{"formula": "Pb2SSe", "sg": "R-3m", "case": "under +1.5% of biaxial strain in the (0001) plane ({111} on the underlying cubic axes)", "xc": "r2SCAN meta-GGA", "calculated widest gap near the Fermi level [eV]": 0.614, "calculated gap between filled and empty levels [eV]": 0.614, "measured": "unstrained PbS0.5Se0.5 (alloy, Fm-3m): band gap 0.33 eV (300 K)"}